First-principles data

[DFT-r2SCAN] NaNi3O6 (space group C2/m): shear modulus = 43 GPa, Young's modulus = 109 GPa
[r2SCAN+rVV10] BaSn2S3 (space group P21/m): density = 4.84 g/cm³, energy above competing phases = -10 meV/atom, cohesive energy = 4.27 eV/atom [experiment: BaSn2S3 (β, orthorhombic): density = 4.819 g/cm³ (powder, experimental, below X-ray density)]
[HSE06, as a correction to r2SCAN] Ba4Ta2O9 (space group P321), (11-20) face (remark: from the mean of two faces 0.3 eV apart; about 2.1 eV more on a face of like energy): ionisation energy by HSE06 at the most stable face = 4.66 eV, electron affinity by HSE06 = -1.04 eV
[r2SCAN+rVV10] BaZrTe3 (space group Pnma): volume = 33.5 Å³/atom
[DFT-r2SCAN] Lu2TlC (space group P63/mmc): formation energy = -0.56 eV/atom
[DFT-r2SCAN] CuMnHfSe4 (space group Imma): largest atomic moment = 4.04 μB, magnetisation = 0.30 T, size of the spin polarisation at Fermi level = 96 %, lead of parallel spins over the best other order = 29 meV per magnetic atom
[r2SCAN+U] LiNiIrF6 (space group P42nm): bulk modulus = 93 GPa
[r2SCAN+U] FeIn(BO3)2 (space group R-3): shear modulus = 88 GPa, Young's modulus = 229 GPa
[DFT-r2SCAN] Al15Sn8MoO32 (space group P1): volume = 14.3 Å³/atom
[DFT-r2SCAN] NbCoB2 (space group Pnma), (102) face: work function = 3.71 eV
[DFT-HSE06] SrGa2As2 (space group P63/mmc): calculated band gap = 0.35 eV
[r2SCAN+rVV10] Hg8Zn3MnTe12 (space group P1), (110) face: surface energy = 0.40 J/m2
[DFT-r2SCAN] Mg2HgSe3 (space group Cmc21): calculated band gap = 1.87 eV
[r2SCAN+rVV10] Al2GeTe (space group I-42d), (110) face: semilocal electron affinity = 3.78 eV, semilocal ionisation energy = 5.07 eV
[r2SCAN+U] CoAl7W8O32 (space group Cm): volume = 9.9 Å³/atom
[DFT-r2SCAN] LaScPd2Ge2 (space group P-3m1), (0001) surface: work function = 1.84 eV
[r2SCAN+rVV10] rock-salt YAs (space group Fm-3m): volume = 24.4 Å³/atom [experiment: volume = 24.21 Å³/atom (diffraction)]
[DFT-r2SCAN] Sc2Rh5SiB2 (space group P4/mbm): density = 8.44 g/cm³, energy above competing phases = -71 meV/atom, cohesive energy = 6.20 eV/atom, states at Fermi level = 0.20 per eV per atom
[HSE06, as a correction to r2SCAN+rVV10] AlGeTe3 (space group P-31m), (0001) face: ionisation energy by HSE06 = 5.51 eV, electron affinity by HSE06 at the most stable face = 4.16 eV
[r2SCAN+rVV10] Cu15Hg8ReSi8Te24S8 (space group P1): bulk modulus = 58 GPa
[DFT-r2SCAN] Ca4Sb2Te (space group I-42d): volume = 30.4 Å³/atom
[r2SCAN+rVV10] GeSb2Se4 (space group R-3m): calculated band gap = 0.27 eV
[DFT-HSE06] K3BiAs6Se12 (space group P-3): calculated least direct gap = 2.08 eV
[r2SCAN+rVV10] Ag4Hg3Sn2Se9 (space group P1): binding energy of a hydrogen-like donor = 8.5 meV, orbital radius of a hydrogen-like donor = 54.3 Å, static permittivity that screens a point charge = 15.7